Simulation summary

HSE03 predicts that ordered W0.5Mo1.5Ta0.5Nb0.5 (space group Cmm2, No. 35) has a calculated energy band gap of 0.00 eV.
DD-r2SCANH gives SiO2 (space group C2) (remark: doubtful: the differences between the cells may be largely numerical noise or rounding) a calculated energy band gap of 11.07 eV. Experimentally, SiO2 (amorphous, fused silica) has a band gap of 8.9 eV.
HSEsol predicts that Cs3F2I (space group P-3m1) has a calculated energy band gap of 4.19 eV.
PBEsol0 gives ordered Sc0.5Ga0.5N (space group P-3m1, No. 164) a calculated energy band gap of 2.18 eV.
evGW0@r2SCAN gives Ca3Sn2PbSe6 (space group C2/m) a calculated energy band gap of 0.21 eV.
GGA-PBEsol gives MgLuPt2Al2 (space group P-3m1) a calculated energy band gap of 0.00 eV.
HSE06 gives Al5GaN5P (space group R3, No. 146) a calculated energy band gap of 3.33 eV.
BEEF-vdW gives Al3In3Sb5As (space group P3m1, No. 156) a calculated energy band gap of 0.00 eV.
HSE06 predicts that GeO2 (space group Fm-3m) has a calculated energy band gap of 1.21 eV. Experiment gives GeO2 (rutile, P42/mnm) a band gap of 4.68 eV.
r2SCAN+D3(BJ) gives Ga4AsP3 (space group P-43m) a calculated energy band gap of 1.63 eV. Experimentally, GaP0.75As0.25 (alloy, F-43m) has a band gap of 2.12 eV (300 K, indirect, single-crystal epitaxial film, optical measurement).
LAK gives Cu3N (space group Pm-3m, No. 221) (+1.5% biaxial strain in the (001) plane) a calculated energy band gap of 0.68 eV. When unstrained Cu3N (anti-ReO3, Pm-3m) is measured, the optical gap is 1.92 eV (UV-vis absorption).
GGA-PBEsol gives CrAu5 (space group Cmmm) (-0.75% biaxial strain in the (001) plane) a calculated energy band gap of 0.00 eV.
HSE06 gives AlAu (space group P2_13, No. 198) a calculated energy band gap of 0.00 eV. Experiment gives AlAu (phase not stated) a band gap of 0 eV (metallic, no gap).
LDA gives AlCaAs (space group I4/mmm, No. 139) a calculated energy band gap of 0.00 eV.
HSE06 predicts that PbSnO3 (space group R-3) (at 9 GPa) has a calculated energy band gap of 3.47 eV. Measurements on PbSnO3 (Fd-3m) at ambient pressure find a band gap of 2.8 eV (powder, UV-vis diffuse reflectance).
r2SCAN+SOC gives AlIrRuMg (space group F-43m, No. 216) a calculated energy band gap of 0.00 eV.
PBE0 gives AlBP2 (space group R3m, No. 160) (at 8 GPa) a calculated energy band gap of 1.69 eV.
HSE06 predicts that AlTlSrTeSe3 (space group Aem2, No. 39) has a calculated energy band gap of 0.93 eV.
vdW-DF predicts that Mg3La (space group Fm-3m) has a calculated energy band gap of 0.00 eV. As measured, it has a band gap of 0 eV (a metal, no gap).
HSE06+D3(BJ) predicts that SbH (space group P21/m) has a calculated energy band gap of 0.00 eV.
M05-2X gives YCd2AsO6 (space group R3, No. 146) a calculated energy band gap of 7.05 eV.
HSE03+SOC gives ordered Ta0.25Nb0.75As0.5P0.5 (space group Cm, No. 8) a calculated energy band gap of 0.00 eV.
GGA-PBEsol predicts that Mg2Cd2S3Se (space group P3m1) has a calculated energy band gap of 1.33 eV.
PBEsol+DMFT predicts that MnAgO2 (space group C2/m, No. 12) (-1% biaxial strain in the (100) plane) (remark: not the ground state) has a calculated energy band gap of 1.60 eV. Experimentally, unstrained MnAgO2 (C2/m) has a band gap of 1.43 eV (powder, indirect optical transition).